Calculated properties

F5GaMg (space group Immm, orthorhombic) | r²SCAN | atomic volume 12.3 Å3/atom
C7H13BCl3NTi (space group P2_1, monoclinic) | r²SCAN+rVV10 | atomic volume 11.2 Å3/atom
IrKNa2O4 (space group I-4, tetragonal) | r²SCAN | atomic volume 14.9 Å3/atom
Ge2Ni2Zn (space group P-3m1, trigonal) | r²SCAN | atomic volume 13.7 Å3/atom
B2Mo3 (space group Immm, orthorhombic) | r²SCAN | atomic volume 11.6 Å3/atom
C5H5BF4KNO (space group Pbcm, orthorhombic) | r²SCAN+rVV10 | atomic volume 11.1 Å3/atom; vs experiment: volume 11.51 Å³/atom (98 K, diffraction)
Ga3Nb5 (space group I4/mcm, tetragonal) | r²SCAN | atomic volume 16.9 Å3/atom; vs experiment: volume 16.78 Å³/atom (diffraction)
Ca3Ge4Rh4 (space group I-43m, cubic) | r²SCAN | atomic volume 19.6 Å3/atom
LaLiN4Zr2 (space group Cmcm, orthorhombic) | r²SCAN | atomic volume 12.6 Å3/atom
Ba3Pt2Sr2 (space group C2/m, monoclinic) | r²SCAN | atomic volume 39.2 Å3/atom
MgN8Na4Np3 (space group R-3m, rhombohedral) | r²SCAN | atomic volume 13.8 Å3/atom
AgFePt4 (space group P4/mmm, tetragonal) | r²SCAN | atomic volume 15.1 Å3/atom
HfSb4Y3 (space group P2/c, monoclinic) | r²SCAN+rVV10 | atomic volume 27.9 Å3/atom
CHf3Te (space group Cmcm, orthorhombic) | r²SCAN | atomic volume 18.1 Å3/atom
CuGe2MnSr (space group I-4m2, tetragonal) | r²SCAN | atomic volume 19.4 Å3/atom
CFe2Ge2ScZr (space group Cm, monoclinic) | r²SCAN | atomic volume 14.7 Å3/atom
BaLaMnSe3 (space group Cmcm, orthorhombic) | r²SCAN+rVV10 | atomic volume 28.3 Å3/atom
FePb3Zr5 (space group P6_3/mcm, hexagonal) | r²SCAN | atomic volume 22.0 Å3/atom
Ba3LaAg4 (space group P4/mmm) | r²SCAN | atomic volume 32.3 Å3/atom
C2S3SeY6 (space group C2/m, monoclinic) | r²SCAN | atomic volume 20.2 Å3/atom
Au3Lu3Sb4 (space group I-43d, cubic) | r²SCAN | atomic volume 23.5 Å3/atom
Bi3Pd2Sr2 (space group Cmcm, orthorhombic) | r²SCAN+rVV10 | atomic volume 27.5 Å3/atom
Br6K5Rb (space group C2/m, monoclinic) | r²SCAN+rVV10 | atomic volume 35.8 Å3/atom
Br2CeI4Rb2 (space group C2/m, monoclinic) | r²SCAN+rVV10 | atomic volume 40.8 Å3/atom